First-principles data

Nb4VC5 in R-3m; DFT (LDA); electronic DOS in a window of about ±0.2 eV centered on the Fermi energy 0.424 states/eV per atom
AuInSn2 in P-6m2; WC; calculated band gap 0.0 eV
Ni4GeSi in P-6m2, at 7.5 GPa; DFT (PBEsol); a 3.885 Å; lattice constant c 4.901 Å; ρ_calc 8.695 g/cc; mean distance to the closest neighbouring atom 2.299 Å; smallest first-neighbour distance of germanium 2.243 Å; longest Ge bond length in the first coordination shell 2.565 Å
1T-SnSe2 in P-3m1; GW (G0W0@PBE); calculated band gap 0.8 eV; vs experiment: band gap = 1.0 eV (n-type)
InGa3TeSe3 in P3m1; PBE+D3(BJ) (remark: without LO-TO splitting); top zone-centre optical mode 294 cm^-1
Sn2NbTiO6 in I4mm, (001)-plane biaxial strain: +3%; DFT (PBEsol); ε_⊥ (normal to the (001) plane) -4.824 %
LiCaAgAl in F-43m, at 7.5 GPa; DFT (r2SCAN); calculated band gap 0.0 eV
rock-salt LaTe in Fm-3m; MS2; electronic DOS in a window of about ±0.2 eV centered on the Fermi energy 0.670 states/eV per atom; mean magnitude of the group velocity on the Fermi surface 6.771 10⁵ m/s
PtCuAl4 in P4/mmm, at p = 4 GPa; EAM (force field); volume per atom 17 Å^3/atom
CaPbSn2O6 in P4/mmm; DFT (PBEsol); calculated band gap 1.6 eV
B1 MgS; r2SCAN+D3(BJ)-ATM; volume per atom 17 Å^3/atom; vs experiment: volume = 17.61 Å³/atom (diffraction)
MnFe2Ni3 in C2/m; MEAM (force field); isotropic shear modulus μ (Hill approximation) 64.19 GPa; Hill Young's modulus E_H 171.5 GPa; Poisson's ratio (Voigt–Reuss–Hill average) 0.336; polycrystalline longitudinal sound velocity 5.615 km s⁻¹; polycrystalline transverse sound velocity 2.793 km s⁻¹; elastic-constant Debye temperature T_D 413.1 K
ZnO in F-43m, +1% biaxial strain in the (111) plane; DFT (PBE); strain energy E_s 1.250 meV per atom; ⟨σ_∥⟩ (tension positive) 2.332 GPa
InAlSb2 in P-4m2, (001)-plane biaxial strain: -2.25%; HSE06@PBE; calculated band gap 0.9 eV
VS2, sheet, +1.5% uniaxial strain in its plane, at right angles to a shortest lattice vector; revPBE; workfunction 5.5 eV
RbNaCuBr4 in I-4m2; PET-OMat-S (machine-learned potential); isotropic shear modulus μ (Hill approximation) 5.11 GPa; Hill Young's modulus E_H 13.27 GPa; elastic stiffness constant C11 26.69 GPa; elastic stiffness constant C12 21.06 GPa; elastic stiffness constant C13 4.21 GPa; elastic stiffness constant C33 9.58 GPa